DFT results

| Formula | Space group | System | Theory | Remark | Mean atomic volume [Å³ per atom] | measured |
|---|---|---|---|---|---|---|
| Rh₄AuMg₃ | #141 | - | r2SCAN meta-GGA | - | 14.9 | - |
| Ni5AgSn2 | R3m | at 2 GPa | DFT (PBEsol) | - | 13.3 | - |
| VCr₂ | #11 | - | DFT (PBEsol) | - | 11.6 | - |
| Rh2Pd3 | R-3m | - | r2SCAN meta-GGA | - | 14.5 | - |
| Sr2CoZnO2S2 | P3m1 | - | r2SCAN meta-GGA | - | 18.9 | - |
| KNaSrCaI₆ | #146 | -1% uniaxial strain along [11-20] | DFT (PBEsol) | - | 42.3 | - |
| ordered Hf₁.₅Ti₀.₅N | #38 | -1% biaxial strain in the (001) plane | PET-OMAD-S (machine-learned potential) | - | 14.2 | - |
| BAlN₂ | #29 | -3% biaxial strain in the (001) plane | r2SCAN meta-GGA | - | 7.6 | - |
| BaLi₄Se₃ | #63 | - | MACE-MPA-0 (machine-learned potential) | - | 22.1 | - |
| Co₃Si | #194 | - | r2SCAN meta-GGA | - | 10.1 | - |
| Ni6InO8 | Fm-3m | - | MACE-MPA-0 (machine-learned potential) | - | 13.2 | - |
| Pd7PbAs2 | I4/mmm | - | DFT-LDA | - | 16.1 | - |
| NbO2 | Pbca | - | vdW-DF3-opt2 | - | 10.8 | NbO2 (I41/a): volume = 11.72 Å³/atom (diffraction) |
| SnGeSeTe | P21/m | - | rev-vdW-DF2 | - | 28.0 | - |
| C₁₈H₁₀Cl₂O₂Se₂ | #2 | at 1 GPa | r2SCAN+D3(BJ) | - | 10.6 | - |
| Sn₂GeC₅ | #44 | - | DFT (PBEsol) | - | 13.6 | - |
| CsBe4As3 | P4/mmm | +3% uniaxial strain along [001] | HSE06 hybrid DFT | - | 19.1 | - |
| B2 TaRu | - | - | SCAN | - | 15.5 | volume = 16.19 Å³/atom (diffraction) |
| SnGe5Se5Te | P3m1 | - | r2SCAN meta-GGA | - | 25.1 | - |
| In4Al2N3As3 | P3m1 | at 3 GPa | PET-MAD-S 1.6 (machine-learned potential) | - | 19.0 | - |
| KAu₂PO₄ | #121 | - | DFT (PBEsol) | - | 14.2 | - |
| Ni7Sn | P-6m2 | - | GAM | doubtful | 12.1 | - |
| PtAuPb₂ | #164 | - | WC | - | 23.5 | - |
| CdPb₂ZnO₄ | #44 | at 2.5 GPa | SevenNet-l3i5 (machine-learned potential) | - | 18.0 | - |